Sr2ZrHfO6 [I4/m] by DFT-PBEsol => calculated E_gap 3.92 eV
α-Ga2O3, +2.4% biaxial strain parallel to (0001), zero out-of-plane strain by DFT-r2SCAN => calculated E_gap 2.97 eV; vs lab value: unstrained Ga2O3 (α, corundum, R-3c): band gap 5.1 eV
NiSi [Pmmn], biaxial ε∥ = +3.6%, (010) plane by DFT (LDA) => calculated E_gap 0.00 eV; vs lab value: unstrained NiSi (Pnma): band gap 0 eV (a metal, no gap)
Ga2AlP3 [P3m1] by PBE0@PBE => calculated E_gap 2.82 eV
Cu2ZnSnO4 [P4mm] by LDA+U => calculated E_gap 0.00 eV
cubic KCdF3 [Pm-3m] by DFT-PBEsol => calculated E_gap 2.96 eV
Y2NiSiS6 [P4/mmm] by DFT-PBE => calculated E_gap 0.00 eV
GaB5N5Sb [P3m1] by DFT (LDA) => calculated E_gap 0.00 eV
IrRh2NiAl4 [Pmm2] by DFT-r2SCAN => calculated E_gap 0.00 eV
SnPbO2 [Cmc2_1], +4.5% biaxial strain parallel to (001), zero out-of-plane strain by rev-vdW-DF2 => calculated E_gap 1.57 eV
Al2PAs [R3m], +3% uniaxial strain along [0001] by r2SCAN+D4 => calculated E_gap 1.57 eV
AlCl2 [Pnna] by HSE06@PBE => calculated E_gap 4.20 eV